First-principles data

We ran HSEsol on cubic perovskite PbHfO3 and found that its calculated minimum direct band gap is 3.424 eV. As measured, PbHfO3 (perovskite, Pbam) has a band gap of 3.4 eV (optical measurement).

When Ga2AlInO6 in R3 ((0001) biaxial strain, ε = -1%) is calculated with DFT-PBE, the calculated minimum direct band gap is 2.632 eV.

When GeSi7 in Pmm2 is calculated with DFT (LDA), the calculated minimum direct band gap is 0.608 eV.

We ran HSE06@PBE on HfGeO4 in P-4m2 and found that its calculated minimum direct band gap is 2.409 eV.

We ran r²SCAN+rVV10 on Ba3SrTa2O9 in P-3m1 and found that its calculated minimum direct band gap is 3.993 eV.

When S in P3221 ((0001) biaxial strain, ε = +0.75%) is calculated with PBEsol+D3, the calculated minimum direct band gap is 1.630 eV.

We ran DFT-HSE06 on a sheet of GaTe and found that its calculated minimum direct band gap is 2.568 eV.

When GeSi3O8 in C2/m is calculated with GW (G0W0@PBEsol), the calculated minimum direct band gap is 6.832 eV.

When InAlSb2 in P-4m2 (shear strain of +3% between the [001] and [110] directions) is calculated with HSE06@PBE, the calculated minimum direct band gap is 1.254 eV.

We ran HSE06@PBE on MgZnO2 in Pmn21 ((001) biaxial strain, ε = +0.8%) and found that its calculated minimum direct band gap is 3.524 eV. Experiment gives MgZnO2 (alloy, P63mc) a band gap of 4.5 eV (film).

When SbI3Cl8 in P-1 (ε_[100] = +0.5%, uniaxial) is calculated with PBE+D3(BJ), the calculated minimum direct band gap is 0.952 eV.

When La3LuO6 in Pm (shear strain of +5.4% between the [001] and [010] directions) is calculated with TPSS, the calculated minimum direct band gap is 4.140 eV.